Calculated properties

compound & space group & method & remark & K$_{0}$ [GPa] & lab value \\
\hline
tetragonal rutile vanadium dioxide & - & SevenNet-l3i5 (machine-learned potential) & doubtful: it relaxed to a cell whose proportions differ from the given one's by over 8% & 232 & VO2 (monoclinic M1, P21/c): bulk modulus 194 GPa (single crystal, 300 K, single-crystal XRD equation of state) \\
clausthalite (lead selenide) & - & PBEsol & - & 54 & bulk modulus 54 GPa (cubic, from elastic constants) \\
InGa2PAs2 & P3m1 & r²SCAN & - & 69 & - \\
TaTi$_{3}$Si$_{4}$ & Pmmm, No. 47 & PET-OMat-S (machine-learned potential) & - & 141 & - \\
MnFe$_{2}$Ni$_{9}$ & Cmmm, No. 65 & MACE-MPA-0 (machine-learned potential) & - & 204 & - \\
Bi3Te2Se & P3m1 & PET-MAD-S 1.6+D3(BJ) (machine-learned potential) & - & 31 & - \\
hexagonal-diamond germanium & - & GFN1-xTB (tight binding) & - & 70 & Ge (diamond, Fd-3m): bulk modulus 75 GPa (single crystal, adiabatic) \\
3C-germanium carbide & - & GFN1-xTB (tight binding) & - & 159 & - \\
terbium nitride & Fm$\bar{3}$m, No. 225 & PBE & - & 143 & bulk modulus 176 GPa (high-pressure X-ray powder diffraction to 43 GPa) \\
Mn3Co2Ni & P4/mmm & SevenNet-l3i5 (machine-learned potential) & - & 79 & - \\
Sc$_{3}$GaC & Pm$\bar{3}$m, No. 221 & rev-vdW-DF2 & - & 104 & - \\
Fe$_{3}$CoPt$_{4}$Ag$_{4}$ & Pmm2, No. 25 & EAM (force field) & - & 188 & - \\
TaRuSb & F-43m & LDA+SOC & - & 202 & - \\
PtTe2 & P-3m1 & PBE+D3(BJ) & - & 72 & - \\
NbCu & P6$_{3}$/mmc, No. 194 & PBE & - & 150 & - \\
VMnAl$_{2}$B$_{2}$ & Amm2, No. 38 & PET-OMat-S (machine-learned potential) & - & 161 & - \\
In$_{6}$AlAs$_{5}$Sb$_{2}$ & Cm, No. 8 & PET-OMat-S (machine-learned potential) & - & 46 & - \\
InSn & P6$_{3}$/mmc, No. 194 & PBE+D3(BJ) & - & 43 & - \\
Zn2PbGeO6 & R3 & PBE & - & 147 & - \\
MgZr$_{2}$N$_{3}$Br & P4/mmm, No. 123 & r²SCAN & - & 148 & - \\
ordered Mg$_{0.25}$Zn$_{0.75}$Se & Cm, No. 8 & SevenNet-l3i5+D3(BJ) (machine-learned potential) & - & 59 & - \\
Si$_{3}$C & P$\bar{4}$m2, No. 115 & r²SCAN & - & 133 & - \\
TiSiC2 & P3m1 & PET-OMat-S+D3(BJ) (machine-learned potential) & - & 183 & - \\
Ti6C5N & P-3m1 & SevenNet-0 (machine-learned potential) & - & 275 & - \\